{"compound": "MnFeP2", "space_group": "Pmn21", "method": "DFT-r2SCAN", "density of electronic states g(E) within roughly 0.2 eV on either side of the Fermi level [states/eV per atom]": 0.608, "spin polarisation of the electronic states near the Fermi level [%]": -55.10, "maximum local spin moment [μB]": 1.123}
{"compound": "L12 Ni₃Mn", "measured": "ordered moment = 3.5 μB (for Mn, roughly)", "method": "RPBE", "density of electronic states g(E) within roughly 0.2 eV on either side of the Fermi level [states/eV per atom]": 0.931, "spin polarisation of the electronic states near the Fermi level [%]": -4.09, "maximum local spin moment [μB]": 3.212}
{"compound": "SnCdPAs", "space_group": "R3m", "method": "optB88-vdW", "density of electronic states g(E) within roughly 0.2 eV on either side of the Fermi level [states/eV per atom]": 0.256, "⟨v_F⟩ [10⁵ m/s]": 3.515}
{"compound": "LaRhGe3", "space_group": "I4mm", "system": "(100) surface, 6.7 Å film", "method": "DFT-PBE", "remark": "doubtful", "density of electronic states g(E) within roughly 0.2 eV on either side of the Fermi level [states/eV per atom]": 0.378}
{"compound": "TaInPI", "space_group": "P3m1", "system": "sheet, 2 layers", "method": "DFT (LDA)", "density of electronic states g(E) within roughly 0.2 eV on either side of the Fermi level [states/eV per atom]": 0.565}
{"compound": "MoRuN2", "space_group": "Pnnm", "system": "(100) surface, 4.9 Å film", "method": "DFT (LDA)", "density of electronic states g(E) within roughly 0.2 eV on either side of the Fermi level [states/eV per atom]": 0.721}
{"compound": "(100) GaPt₂Sb surface", "space_group": "Pmn2₁", "system": "5.7 Å thick film", "method": "WC", "density of electronic states g(E) within roughly 0.2 eV on either side of the Fermi level [states/eV per atom]": 0.560}
{"compound": "MoAs₂ (molybdenum diarsenide)", "space_group": "I4/mmm", "method": "DFT (LDA)", "density of electronic states g(E) within roughly 0.2 eV on either side of the Fermi level [states/eV per atom]": 0.683, "⟨v_F⟩ [10⁵ m/s]": 5.585}
{"compound": "epsilon-TiH2", "space_group": "I4/mmm", "system": "(101) surface, 12.7 Å film", "method": "DFT (LDA)", "density of electronic states g(E) within roughly 0.2 eV on either side of the Fermi level [states/eV per atom]": 0.577}
{"compound": "(100) MnCoKAs₂ surface", "space_group": "I4̄m2", "system": "7.6 Å thick film", "method": "DFT-PBEsol", "density of electronic states g(E) within roughly 0.2 eV on either side of the Fermi level [states/eV per atom]": 0.392, "spin polarisation of the electronic states near the Fermi level [%]": 8.01, "maximum local spin moment [μB]": 2.992}
{"compound": "(010) ordered Zr₀.₅Ti₀.₅Si surface", "space_group": "Pmn2₁", "system": "13.4 Å thick film", "method": "DFT-PBE", "density of electronic states g(E) within roughly 0.2 eV on either side of the Fermi level [states/eV per atom]": 0.529}
{"compound": "RuTiO₄", "space_group": "Cmmm", "method": "DFT-r2SCAN", "density of electronic states g(E) within roughly 0.2 eV on either side of the Fermi level [states/eV per atom]": 0.389, "spin polarisation of the electronic states near the Fermi level [%]": -91.54, "maximum local spin moment [μB]": 1.151}
{"compound": "SnGe3", "space_group": "C2/m", "system": "(001) surface, 21.5 Å film, hydrogen-capped", "method": "DFT-r2SCAN", "remark": "doubtful", "density of electronic states g(E) within roughly 0.2 eV on either side of the Fermi level [states/eV per atom]": 0.024}
{"compound": "AlCoRhTi", "space_group": "P4mm", "method": "DFT-PBEsol", "density of electronic states g(E) within roughly 0.2 eV on either side of the Fermi level [states/eV per atom]": 0.631, "⟨v_F⟩ [10⁵ m/s]": 2.517, "Hill shear modulus [GPa]": 74.71, "polycrystalline Young's modulus (Hill) [GPa]": 199.5, "c11 [GPa]": 258.1, "c12 [GPa]": 186.1}
{"compound": "SnGeSi", "space_group": "Ima2", "method": "DFT-r2SCAN", "density of electronic states g(E) within roughly 0.2 eV on either side of the Fermi level [states/eV per atom]": 0.051}
{"compound": "VO₂ (vanadium dioxide)", "system": "(100) thin film, thickness ≈ 11 Å, S substituted for the outermost O", "method": "vdW-DF-C09", "density of electronic states g(E) within roughly 0.2 eV on either side of the Fermi level [states/eV per atom]": 0.487, "spin polarisation of the electronic states near the Fermi level [%]": 70.55, "maximum local spin moment [μB]": 1.226}
{"compound": "ordered Hf₀.₅Ti₀.₅Si", "system": "(010) thin film, about 10 Å thick, orientation given in the ordered crystal's axes, with niobium in place of the outermost hafnium", "method": "RPBE", "density of electronic states g(E) within roughly 0.2 eV on either side of the Fermi level [states/eV per atom]": 0.644, "spin polarisation of the electronic states near the Fermi level [%]": -8.31, "maximum local spin moment [μB]": 0.291}
{"compound": "(001) CoLiAs surface", "space_group": "P4/nmm", "system": "12.1 Å thick film", "method": "DFT (LDA)", "density of electronic states g(E) within roughly 0.2 eV on either side of the Fermi level [states/eV per atom]": 0.856}
{"compound": "rock-salt LaTe", "space_group": "Fm-3m", "system": "(001) surface, 9.7 Å film", "method": "DFT (LDA)", "density of electronic states g(E) within roughly 0.2 eV on either side of the Fermi level [states/eV per atom]": 0.644}
{"compound": "B2 nickel monoaluminide", "space_group": "Pm3̄m", "method": "DFT-PBEsol", "density of electronic states g(E) within roughly 0.2 eV on either side of the Fermi level [states/eV per atom]": 0.406, "⟨v_F⟩ [10⁵ m/s]": 7.475}
{"compound": "MnFe6", "space_group": "C2/m", "system": "(100) surface, 10.1 Å film", "method": "DFT-PBE", "remark": "doubtful", "density of electronic states g(E) within roughly 0.2 eV on either side of the Fermi level [states/eV per atom]": 1.291, "spin polarisation of the electronic states near the Fermi level [%]": -13.71, "maximum local spin moment [μB]": 2.538}
{"compound": "D0a Ni₃Ta", "method": "optB88-vdW", "density of electronic states g(E) within roughly 0.2 eV on either side of the Fermi level [states/eV per atom]": 0.621}
{"compound": "TiPt3", "system": "(111) film, about 9 Å thick", "method": "DFT-PBEsol", "density of electronic states g(E) within roughly 0.2 eV on either side of the Fermi level [states/eV per atom]": 0.502}
{"compound": "D019 MoRh3", "space_group": "P63/mmc", "system": "(0001) surface, 6.6 Å film", "method": "DFT-PBE", "density of electronic states g(E) within roughly 0.2 eV on either side of the Fermi level [states/eV per atom]": 1.494}
{"compound": "(0001) C40 niobium disilicide surface", "system": "6.6 Å thick film", "method": "DFT-PBE", "density of electronic states g(E) within roughly 0.2 eV on either side of the Fermi level [states/eV per atom]": 0.935}
{"compound": "CoIrMn₂Ge₂", "space_group": "P6̄m2", "method": "DFT-PBEsol", "density of electronic states g(E) within roughly 0.2 eV on either side of the Fermi level [states/eV per atom]": 0.714, "spin polarisation of the electronic states near the Fermi level [%]": -3.92, "Hill shear modulus [GPa]": 48.67, "polycrystalline Young's modulus (Hill) [GPa]": 133.6, "c11 [GPa]": 305.9, "c12 [GPa]": 212.0}
{"compound": "Zn₂NiPt", "system": "(110) thin film, thickness ≈ 9 Å, indexed as {101} in the underlying tetragonal cell", "method": "DFT (LDA)", "density of electronic states g(E) within roughly 0.2 eV on either side of the Fermi level [states/eV per atom]": 0.391}
{"compound": "(001) MnP-type nickel monosilicide surface", "system": "8.4 Å thick film", "method": "DFT-PBE", "density of electronic states g(E) within roughly 0.2 eV on either side of the Fermi level [states/eV per atom]": 0.504}
{"compound": "ZrWN2", "space_group": "P-6m2", "method": "DFT-PBE", "density of electronic states g(E) within roughly 0.2 eV on either side of the Fermi level [states/eV per atom]": 0.395, "⟨v_F⟩ [10⁵ m/s]": 6.113}
{"compound": "PdPb2", "space_group": "I4/mcm", "system": "(101) surface, 6.7 Å film", "method": "DFT-r2SCAN", "density of electronic states g(E) within roughly 0.2 eV on either side of the Fermi level [states/eV per atom]": 0.724}
{"compound": "Pd2Si", "space_group": "P-62m", "system": "(10-10) surface, 11.2 Å film", "method": "DFT-PBEsol", "density of electronic states g(E) within roughly 0.2 eV on either side of the Fermi level [states/eV per atom]": 0.259}
{"compound": "Ca", "system": "(110) film, about 10 Å thick, with La for the outermost Ca", "method": "DFT-PBEsol", "density of electronic states g(E) within roughly 0.2 eV on either side of the Fermi level [states/eV per atom]": 2.301}